compound & space group & case & theory & result & experiment \\
\hline
RuSiTi (010) surface & Pnma & 7.9 Å slab & mTASK & density of states within about 0.2 eV of the Fermi energy 0.599 states/eV per atom & - \\
orthorhombic AgInS2 & - & - & DFT (r2SCAN) & cell volume per atom 25 Å³ per atom & volume = 24.22 Å³/atom (diffraction) \\
HfTa4Ir5 & P4/mmm & (110) surface, 4.1 Å film & HSEsol & work function 4.4 eV & - \\
BiC4Y8 & C2/m & neutral Y monovacancy (site 2 of 4), 26 atoms per supercell, pure elements as reference & DFT (r2SCAN) & defect formation enthalpy ΔH_f 2.7 eV & - \\